Formula; Space group; Case; Functional; Remark; Result; lab value
orthorhombic ZnGeN2; -; +2% [001] uniaxial strain, lateral dimensions fixed; GGA-PBEsol; -; theoretical smallest direct gap 1.645 eV; unstrained ZnGeN2 (Pna21): band gap 3.4 eV (direct)
Ti4Mn3Fe intermetallic; P4/mmm, No. 123; -; r²SCAN; -; V/N 12.9 Å³ per atom; -
CuO2F; C2221, No. 20; -3% biaxial strain parallel to (001), zero out-of-plane strain; vdW-DF-C09; -; "DOS near EF (about ±0.2 eV) 0.218 states/eV per atom; E(ε) − E(0) 13.27 meV per atom; avg. in-plane stress (+ = tension) -7.657 GPa"; -
CsCl-type PdIn; -; +3% biaxial strain parallel to (111), zero out-of-plane strain; LAK; -; "DOS near EF (about ±0.2 eV) 0.376 states/eV per atom; mean Fermi speed 9.737 10⁵ m/s; E(ε) − E(0) 19.61 meV per atom; avg. in-plane stress (+ = tension) 5.694 GPa"; -
sodium lithium ruthenium selenide (NaLiRu2Se6); C2, No. 5; -; LDA; -; DOS near EF (about ±0.2 eV) 0.292 states/eV per atom; -
K2TeBr6; I4/m; -; PET-MAD-S 1.6 (machine-learned potential); -; V/N 34.2 Å³ per atom; K2TeBr6 (Fm-3m): volume 34.47 Å³/atom (diffraction)
Ti3AlN; Pm-3m; +3.6% uniaxial strain along [001], other dimensions held; GGA-PBEsol; -; "E(ε) − E(0) 10.13 meV per atom; uniaxial normal stress (compression negative) 6.924 GPa"; -
CaEuFe4Si4; Cmmm; -3% biaxial strain in the (010) plane, other dimensions held; HSE; doubtful; "E(ε) − E(0) 19.14 meV per atom; avg. in-plane stress (+ = tension) -6.308 GPa"; -